Simulation summary

Calculations on tetragonal bismuth niobate (I4$_{1}$/a) with DFT (LDA) yield a V/N of 13 Å^3/atom. Experiment gives BiNbO4 (P-1) a volume of 13.55 Å³/atom (diffraction).
Calculations on cubic Al$_{7}$Cu (Fm$\bar{3}$m) with DFT-PBEsol yield an electronic DOS in a window of about ±0.4 eV centered on the Fermi energy of 0.377 states/eV per atom.
Calculations on triclinic GaZn$_{3}$Sr$_{3}$(010) (P$\bar{1}$) (film 11.1 angstroms in thickness) with DFT-r2SCAN (remark: doubtful: it includes the strain energy of another functional's geometry) yield a specific surface energy of 0.4 J m-2.
With BEEF-vdW, we obtain for a neutral W-on-Cu antisite (site 1 of 2) in WPd5Cu4 (P4/mmm) (40-atom cell) an electronic DOS in a window of about ±0.4 eV centered on the Fermi energy of 0.619 states/eV per atom.
Calculations on trigonal NbHf$_{5}$C$_{3}$ (P31m) with DFT-PBEsol yield an incompressibility of 150 GPa.
With HISS, we obtain for the (100) surface of NaHgPS4 (I-4) (6.3 Å film) an ionization potential (IP) of 6.8 eV.
Calculations on rhombohedral Pd$_{2}$Te$_{3}$(10$\bar{1}$1) (R$\bar{3}$c) (film 11.5 angstroms in thickness) with HISS yield a theoretical E$_{gap}$ of 0.0 eV.
With DFT-r2SCAN, we obtain for a neutral Mo antisite on the vanadium site (Mo$_\text{V}$) (8-fold site) in orthorhombic IrMo$_{5}$V$_{6}$ (Immm) (24 atoms per supercell) an electronic DOS in a window of about ±0.4 eV centered on the Fermi energy of 0.545 states/eV per atom.
With MACE-MPA-0 (machine-learned potential), we obtain for a neutral Si vacancy (next to 4 Si) in SnGeSi14 (I-4m2) (32-atom cell, from the pure elements) a formation energy E$_{f}$ of 2.5 eV.
Calculations on a W-on-Ta substitution (W$_\text{Ta}$) in rhombohedral TaBiBa$_{2}$O$_{6}$ (R$\bar{3}$) (substituted fraction x = 1/4) with r²SCAN-L yield a total spin magnetic moment of the cell of 1 μ_B and a largest local spin magnetic moment μ$_{spin}$ of 0.694 μ_B.
Calculations on CuAsO4 (C2/c) with DFT-HSE06 yield an enthalpy of formation of -0.8 eV atom⁻¹.
With DFT-PBEsol, we obtain for tetragonal AgLi$_{2}$AsS$_{4}$ (I$\bar{4}$2m) (remark: without LO-TO splitting) a maximum zone-center phonon frequency (no LO-TO splitting) of 403 cm^-1.